ReSSe (space group I-4m2, #119), neutral S(Se) defect, 24-atom cell by EV93 -> calculated largest gap near E_F 0.616 eV, calculated energy gap between occupied and unoccupied states 0.616 eV; vs expt.: undoped ReSSe (alloy, P-1): optical gap = 1.39 eV (exciton peak in optical absorption)
V2TaNbO8 (space group Cmm2, #35), neutral Nb(V) defect (site 2 of 2), 24-atom cell by HSE06 -> net μ_spin per cell 8 μB, max. atomic spin moment m_s 2.371 μB
Pd2Se3 (0001) surface (space group R-3c, #167), 10.9 Å film by PBEsol -> work function φ 5.2 eV
NbPtCu4 (space group F-43m), Au substituting for Cu, 1 in 16 by HISS -> near-Fermi-level density of states (DOS, window half-width ≈ 0.4 eV) 0.344 states/eV per atom
Hf2Pt9Pd (space group P4/mmm, #123), neutral Pd(Hf) defect, 24-atom cell, from the pure elements by PET-OMat-S (machine-learned potential) -> energy of formation 4.4 eV
Cs2MgCl4 (space group I4/mmm), (001) surface, 8.4 Å film by PBEsol -> electron affinity (EA) 1.0 eV
Sn5Te6 (110) surface (space group C2/m, #12), 18.6 Å film by r2SCAN -> work function φ 4.7 eV
Sc4B7C (space group Cmmm), close pair by MS-B86bl (remark: doubtful) -> E_int of the pair (< 0 for attraction) 0.583 eV
Ta3Mo (space group C2/m), (100) surface, 13.8 Å film by r2SCAN -> work function φ 4.8 eV
Rb2VF2Cl4 (space group C2/m) by r2SCAN -> mean atomic volume 26 Å3/atom
Ba3Au2Ge4 (space group C2/m, #12) by PBEsol -> calculated band gap E_g 0.0 eV
Ca3InO (space group Pm-3m, #221), Hf(Ca) defect, 1 in 21 by HSE06 -> substitution energy 0.4 eV
RuRh2 (space group P-3m1, #164), neutral H(i) defect, 27-atom cell, Ru-rich by WC (remark: doubtful: it includes the strain energy of another functional's geometry) -> energy of formation -0.1 eV
LaInOSe2 (space group P4/nmm), (100) surface, 8.2 Å film by HSE06 -> surface energy γ 0.4 J/m^2
Ge4C, (11-20)-oriented film, about 7 Å thick ({110} on the underlying cubic axes), with Si for the outermost Ge by PBEsol -> near-Fermi-level density of states (DOS, window half-width ≈ 0.2 eV) 0.350 states/eV per atom
BaVRuO6 (11-20) surface (space group P312, #149), 10.2 Å film by HSE12 (remark: not the ground state) -> ionisation energy 6.8 eV
Y2Fe2In (space group P2/m, #10) by PBEsol -> calculated band gap E_g 0.0 eV
V8O19N (space group P1, #1) by HSEsol -> calculated largest gap near E_F 2.286 eV, calculated energy gap between occupied and unoccupied states 2.286 eV, max. atomic spin moment m_s 0.584 μB
W2CoPt (100) surface (space group I4/mmm, #139), 3.8 Å film by HSE03+SOC (remark: doubtful: it includes the strain energy of another functional's geometry) -> surface energy γ 3.0 J/m^2
Ti3CN2 (110) surface (space group Cmcm, #63), 8.0 Å film by LDA (remark: doubtful: it includes the strain energy of another functional's geometry) -> surface energy γ 2.6 J/m^2
Sr2In3GaS8 (space group P222, #16) by PBEsol -> E_onset (α = 10 μm⁻¹) 3.007 eV, spectral reflectance at 589 nm 22.83 %, index of refraction at 589 nm 2.830, Im(ñ) at 589 nm 0.000, index of refraction at 193 nm 2.073, Im(ñ) at 193 nm 2.195
Hf3TiO8 (space group Pm), P substituting for O (site 4 of 8), 1 in 32 by r2SCAN (remark: doubtful: two programs disagree under PBEsol) -> substitution energy 7.5 eV
TiTaNb2Co12 (space group R3m, #160) by PBEsol -> near-Fermi-level density of states (DOS, window half-width ≈ 0.4 eV) 1.167 states/eV per atom
Cu2ZnGeS2Te2 (space group Fmm2, #42), Si(Ge) defect, 1 in 4 by r2SCAN -> lattice constant a 7.907 Å, unit-cell parameter b 8.081 Å, unit cell dimension c 11.26 Å, average bond length at the dopant site (4 nearest neighbors) 2.357 Å, relative change in mean atomic volume -0.674 %